DFT (PBE) gives In1 N2 Y1 in P4/mmm, no. 123 a cell volume per atom of 14.0 A^3/atom.
CHGNet 0.3.0+D3(BJ) (machine-learned potential) predicts that K1 S2 Y1 in R-3m, no. 166 (under 2 GPa) has a cell volume per atom of 24.2 A^3/atom. Experimentally, K1 S2 Y1 (R-3m) at ambient pressure has a volume of 25.54 Å³/atom (293 K, diffraction).
SevenNet-0 (machine-learned potential) gives Ni2 O3 Pb1 in Cmmm, no. 65 (under 2 GPa) (remark: doubtful: it relaxed to a cell whose proportions differ from the given one's by over 8%) a cell volume per atom of 14.0 A^3/atom.
DFT (PBEsol) gives Na1 P1 Sr1 in P-62m, no. 189 ((0001) plane strained biaxially by +1%) a cell volume per atom of 25.3 A^3/atom.
PET-MAD-S 1.6 (machine-learned potential) gives Ruddlesden-Popper Sr$_{2}$MoO$_{4}$ (uniaxial [110] strain of -1.2%) a cell volume per atom of 14.0 A^3/atom.
PET-OMat-S+D3(BJ) (machine-learned potential) predicts that Nb1 P2 Ta1 in Imm2, no. 44 ((100) plane strained biaxially by +2%) has a cell volume per atom of 15.9 A^3/atom.
PBE+rVV10L gives α-SnO in P4/nmm, no. 129 a cell volume per atom of 17.9 A^3/atom. Experimentally, it has a volume of 18.13 Å³/atom (296 K, diffraction).
PBE+D3(BJ) predicts that Bi2 S1 Te2 in R-3m, no. 166 has a cell volume per atom of 30.6 A^3/atom. Measurements on it find a volume of 32.29 Å³/atom (diffraction).
PET-OMat-S+D3(BJ) (machine-learned potential) predicts that As1 I1 S1 in Pnma, no. 62 has a cell volume per atom of 26.7 A^3/atom.
DFT (PBEsol) predicts that Hf3 N4 Zr1 in Pm-3m, no. 221 has a cell volume per atom of 11.5 A^3/atom.
DFT (PBEsol) gives Ge2 Os2 Th1 in I4/mmm, no. 139 a cell volume per atom of 18.0 A^3/atom.
DFT (PBEsol) predicts that Ge1 Pt4 Si3 in Pm, no. 6 (uniaxial [100] strain of +1.2%) has a cell volume per atom of 15.3 A^3/atom.
DFT (PBE) gives Hf1 O8 Ti1 Zr2 in P-42m, no. 111 a cell volume per atom of 11.0 A^3/atom.
r2SCAN meta-GGA predicts that Ba1 H2 in Fm-3m, no. 225 has a cell volume per atom of 21.4 A^3/atom. When Ba1 H2 (Pnma) is measured, the volume is 18.54 Å³/atom (diffraction).
DFT (PBE) gives C5 Si4 Sn1 in P3m1, no. 156 a cell volume per atom of 11.7 A^3/atom.
PET-MAD-S 1.6 (machine-learned potential) predicts that C2 Ge2 Si3 Sn1 in Pmm2, no. 25 (remark: doubtful: it relaxed to a cell whose proportions differ from the given one's by over 8%) has a cell volume per atom of 16.4 A^3/atom.
PBE+U gives Mn1 O3 V1 in P2$_{1}$/c, no. 14 a cell volume per atom of 10.5 A^3/atom.
PBE+U predicts that Fe1 Na2 O4 V1 in C2, no. 5 has a cell volume per atom of 11.1 A^3/atom.
DFT (PBEsol) gives Si2 Sn1 in I4/mmm, no. 139 a cell volume per atom of 18.8 A^3/atom.
DFT (PBEsol) predicts that Hf2 La1 O7 Sc1 in C2/c, no. 15 (C2 ordering, 33% unlike pairs) has a cell volume per atom of 15.9 A^3/atom.
MACE-MPA-0 (machine-learned potential) gives Sr2TiIrO6 in P4/mmm a cell volume per atom of 12.5 A^3/atom.
DFT (PBEsol) gives Heusler Co$_{2}$MnGa in Fm-3m, no. 225 a cell volume per atom of 11.2 A^3/atom.
r2SCAN meta-GGA predicts that O3 Y2 in P2$_{1}$/m, no. 11 has a cell volume per atom of 13.7 A^3/atom. In the lab, O3 Y2 (Ia-3) shows a volume of 14.90 Å³/atom (295 K, diffraction).
DFT (PBEsol) gives cubic NbN (under 1.5 GPa) a cell volume per atom of 10.4 A^3/atom. When NbN (Fm-3m) at ambient pressure is measured, the volume is 10.47 Å³/atom (diffraction).